Simulation summary

scheelite-type scandium orthovanadate by hybrid DFT (HSE06) => calculated minimum direct band gap 3.98 eV; vs experiment: ScVO4 (I41/amd): optical gap = 3.49 eV (77 K, lowest band of the luminescence excitation spectrum)
2H-LiTaS2 by DFT (r2SCAN) => volume per atom 15.7 Å3/atom
KGaSbH in P3m1, temperature: 300, bands: hse06, carriers: electrons, doping: 19 by derived from HSE06 and from r²SCAN's bands fitted to HSE06's (with spin-orbit coupling) => calculated fundamental gap including spin–orbit effects 1.28 eV
potassium sodium lithium sulfide KNaLi12S7 in P4/nmm, no. 129 by r²SCAN+rVV10 => volume per atom 16.3 Å3/atom
Na2Li2CaP2 in R-3m by r²SCAN+rVV10 with independent particles and r²SCAN+rVV10's gap => IPA optical dielectric constant 7.03, spread in the absorption edge across light polarizations 0.13 eV
CsSbO2 in C2/c, no. 15 by DFT (r2SCAN) => effective mass of electrons 0.97 mₑ
Pr4O4Se3 in Amm2 by DFT (r2SCAN) => mass per unit volume 6.32 g/cc, ΔE vs. competing phases -22 meV per atom; vs experiment: Pr4O4Se3 (phase not stated): density = 6.42 g/cm³ (directly measured density)
sodium lithium zinc antimonide NaLi2Zn3Sb3 in P3m1, no. 156 by hybrid DFT (HSE06) => calculated band gap 1.06 eV
Ca2Cu3Ga in Cm by DFT (r2SCAN) => phonon-limited resistivity at 300 K along the most conductive direction (r2SCAN) 23.44 uOhm cm, ρ_max/ρ_min over crystal directions in r2SCAN 2.38, phonon-limited resistivity at 77 K from the Ziman formula (r2SCAN) 6.40 uOhm cm, phonon-limited temperature coefficient of resistivity α (r2SCAN, 300 K) 0.352 % per K, Drude relaxation time at 300 K (r2SCAN) 10.1 fs, unscreened plasma frequency ωp from the r²SCAN functional 3.72 eV
antimony selenide bromide (SbSeBr) in Pnma, no. 62 by HSE06+D3 => calculated minimum direct band gap 2.12 eV, mass per unit volume 5.73 g/cc, ΔE vs. competing phases -32 meV per atom; vs experiment: density = 5.57 g/cm³ (298 K, X-ray)
potassium zinc arsenide KZnAs in P63/mmc, no. 194 by r²SCAN, of the electrons alone => refractive index (RI) 2.891, birefringence 1.157
orthorhombic scandium(III) molybdate by DFT (r2SCAN) => volume per atom 18.2 Å3/atom
Rb2NbO2(AsO4) in C2221, no. 20 by DFT (r2SCAN) => E_form -2.22 eV atom⁻¹
α-anhydrous magnesium sulfate by DFT (r2SCAN) => E_form -2.12 eV atom⁻¹; vs experiment: formation enthalpy = -1284.9 kJ/mol (298 K)
calcium tin antimonide Ca5SnSb2 in I4/mcm, no. 140 by DFT-PBEsol => mass per unit volume 3.98 g/cc, D(EF) 0.48 per eV per atom
cesium tin antimonide CsSnSb in P63mc, no. 186 by r²SCAN+rVV10 => volume per atom 40.7 Å3/atom